Simulation summary

* monoclinic MgScAlO$_4$ [C2/m, No. 12]: HSE06 volume 10.7 Å³/atom
* tetragonal Nb$_2$MoB$_2$ [P4/mbm, No. 127]: r2SCAN volume 12.2 Å³/atom
* monoclinic Ce$_4$OsGa [C2/c, No. 15]: r2SCAN+rVV10 volume 23.5 Å³/atom
* Co4GeSi3 [P21/m], no spin: r2SCAN volume 11.7 Å³/atom
* orthorhombic KCuZrS$_3$ [Cmcm, No. 63]: r2SCAN+rVV10 volume 21.1 Å³/atom
* monoclinic Ag$_2$MgSnSeS$_3$ [Cm, No. 8]: r2SCAN+rVV10 volume 24.3 Å³/atom
* hexagonal ScSnH [P$\bar{6}$m2, No. 187]: r2SCAN volume 16.3 Å³/atom
* Pd3Si [Pnma]: r2SCAN volume 14.5 Å³/atom
* tetragonal Sm$_8$ZrPd$_7$Sb$_{16}$ [I$\bar{4}$m2, No. 119]: r2SCAN volume 24.5 Å³/atom
* tetragonal ordered ZnSe$_{0.5}$S$_{0.5}$ [P$\bar{4}$m2, No. 115]: r2SCAN+D4 volume 20.9 Å³/atom
* CaIrB [Cmce]: r2SCAN volume 17.9 Å³/atom
* cubic Ni$_3$Ga$_3$Al$_4$ [Im$\bar{3}$m, No. 229]: r2SCAN volume 14.6 Å³/atom
* MnFeCoNi [F-43m]: r2SCAN volume 11.9 Å³/atom
* tetragonal Fe$_3$Pd$_4$Cu [P4/mmm, No. 123]: r2SCAN volume 13.6 Å³/atom
* rhombohedral ThB$_2$C [R$\bar{3}$m, No. 166]: PBEsol volume 12.1 Å³/atom
* orthorhombic AgCd$_2$GaTe$_2$S$_2$ [Fmm2, No. 42]: r2SCAN+rVV10 volume 27.4 Å³/atom
* tetragonal ordered Ga$_{0.5}$Al$_{0.5}$P [I$\bar{4}$2d, No. 122]: r2SCAN volume 20.4 Å³/atom
* tetragonal Tb$_2$FeRuSi$_2$ [P$\bar{4}$m2, No. 115]: r2SCAN+rVV10 volume 18.3 Å³/atom
* Sc3MgCd4 [I4/mmm]: r2SCAN volume 21.3 Å³/atom
* triclinic WO$_3$ [P$\bar{1}$, No. 2]: r2SCAN volume 13.4 Å³/atom [experiment: volume 13.19 Å³/atom (diffraction)]
* hexagonal La$_6$CoIn$_2$ [P$\bar{6}$2m, No. 189]: r2SCAN volume 31.2 Å³/atom
* orthorhombic Y$_5$Ga$_2$O$_2$ [Imma, No. 74]: r2SCAN volume 22.1 Å³/atom
* rhombohedral V$_3$Mn$_3$Si$_2$ [R32, No. 155], without spin polarization: r2SCAN volume 11.5 Å³/atom
* monoclinic TmCuMo$_2$O$_8$ [P2/c, No. 13]: r2SCAN volume 11.8 Å³/atom
* tetragonal ordered AgIn$_{0.5}$Al$_{0.5}$Te$_2$ [I$\bar{4}$, No. 82]: r2SCAN volume 32.4 Å³/atom
* hexagonal TmAgPb [P$\bar{6}$2m, No. 189]: r2SCAN volume 23.8 Å³/atom
* tetragonal Cu$_2$BeSnTe$_4$ [I$\bar{4}$2m, No. 121]: r2SCAN volume 27.1 Å³/atom
* tetragonal VSb$_2$ [I4/mcm, No. 140]: r2SCAN volume 21.4 Å³/atom [experiment: volume 20.18 Å³/atom (293 K, diffraction)]
* La7Y24InO48 [R-3]: HSE06 volume 15.5 Å³/atom
* Cu2ZnSiSe4 [Pmn21]: r2SCAN+rVV10 volume 20.8 Å³/atom
* Hf2TaGe2 [P4/mbm]: r2SCAN volume 17.9 Å³/atom
* orthorhombic HfTa$_2$N$_4$ [Cmcm, No. 63]: r2SCAN volume 11.1 Å³/atom